Computed values

Crystal, Space group, System, Functional, Remark, Result, expt.
lithium azide (LiN3), C2/m, -, r2SCAN+rVV10, -, compression modulus 43 GPa, bulk modulus 19.1 GPa (equation of state)
Mn5LuTe8, P3m1, -, r2SCAN+rVV10, -, E_f -0.64 eV/atom, -
Lu3CsAs2Se2, R-3m, -, r2SCAN+rVV10, -, calculated band gap Eg 0.28 eV, -
PdScAs, P-62m, -, r2SCAN meta-GGA, -, compression modulus 129 GPa, -
NdLiSb2, P4/nmm, -, r2SCAN+rVV10, -, V/N 25.5 Å³/atom, -
PdNa2, P4/nmm, -, DFT (PBE), -, magnetic moment per atom 0.00 μB per atom, -
NiNbB2, Pnma, -, r2SCAN meta-GGA, -, compression modulus 286 GPa, -
MoLiO3, Cc, -, r2SCAN+U, the magnetic order is undecided, maximum on-site magnetic moment 0.49 μ_B; saturation magnetization 0.00 T; energy gain of the FM state over the most stable alternative spin configuration 0.0 meV per magnetic atom, -
NiFeO5As, Imma, -, r2SCAN meta-GGA, -, V/N 11.8 Å³/atom, -
Lu3GaO6, R-3, -, HSE06 hybrid DFT, -, calculated Eg^dir 5.75 eV; crystal density 8.93 g/cm3, -
SnSb2Te4, R-3m, -, HSE06 hybrid DFT, -, calculated band gap Eg 0.27 eV, -
FeCo3Zn2O8, R-3m, -, r2SCAN+U, -, E_f -1.49 eV/atom, -
chalcopyrite CuGaSe2, I-42d, "temperature: 300, doping: 20", scattering in proportion to the density of states in r2SCAN with spin-orbit coupling, -, Seebeck coefficient α at 300 K for 10²⁰ cm⁻³ hole doping with relaxation time τ ∝ 1/DOS 53 uV/K, -
Cr2GeS4, P2/m, -, r2SCAN+rVV10, -, V/N 18.3 Å³/atom, -
Hf2CH, P3m1, -, r2SCAN meta-GGA, -, V/N 12.6 Å³/atom, -
InNi2OF5, I41md, -, r2SCAN+U, -, magnetic moment per atom 0.00 μB per atom, -
ammonium chloride (NH4Cl), F-43m, -, DFT (PBE), -, V/N 16.9 Å³/atom, -
Bi2AgS3Cl, P21/m, -, DFT (PBE), -, E_f -0.43 eV/atom, -
lead diiodide (PbI2), Fd-3m, -, DFT (PBE), -, magnetic moment per atom 0.00 μB per atom, -
LiTaMoO6, Cm, -, r2SCAN meta-GGA, -, E_f -2.48 eV/atom, -
Ni2Lu3SrGe6, P6/mmm, -, r2SCAN meta-GGA, -, crystal density 8.20 g/cm3; cohesive energy (E_coh) 4.63 eV/atom; DOS at EF 0.263 per eV per atom, -
NiBiSe, P213, -, r2SCAN meta-GGA, -, V/N 20.0 Å³/atom, -
TlClO2, P-421m, -, HSE06 hybrid DFT, -, calculated band gap Eg 2.63 eV, -
bismuth selenoiodide (BiSeI), Pnma, -, HSE06 hybrid DFT, -, calculated Eg^dir 2.14 eV, "BiSeI (Pnma): smallest direct gap 1.39 eV (film, room-temperature photoluminescence peak)"
SnHgLi2Se4, I-42m, -, r2SCAN+rVV10, -, magnetic moment per atom 0.00 μB per atom, -
stannous bromide (SnBr2), C2/m, -, r2SCAN+rVV10, -, V/N 31.2 Å³/atom, -
Au3Mn4Li2, C2, -, r2SCAN meta-GGA, -, crystal density 9.84 g/cm3; E_compound − E_competing phases 32 meV atom⁻¹; cohesive energy (E_coh) 3.28 eV/atom; DOS at EF 0.36 per eV per atom, -
KMgH9C2O10, P-1, -, PBE0, -, V/N 9.4 Å³/atom, -
GaNiTi, P63/mmc, -, r2SCAN meta-GGA, the magnetic order is undecided, maximum on-site magnetic moment 0.46 μ_B; saturation magnetization 0.16 T; magnitude of the spin polarisation of the Fermi-level density of states 1 %; energy gain of the FM state over the most stable alternative spin configuration 0.0 meV per magnetic atom, -
YMO (YMnO3), P21/m, -, r2SCAN+U, -, crystal density 5.68 g/cm3; E_compound − E_competing phases 49 meV atom⁻¹, "YMnO3 (hexagonal, P63cm): density 5.14 g/cm³ (single crystal)"
Ag2CaC2O6, R-3, -, r2SCAN meta-GGA, -, V/N 12.5 Å³/atom, -
V2BeO4, P21/c, -, r2SCAN+U, -, magnetic moment per atom 0.57 μB per atom, -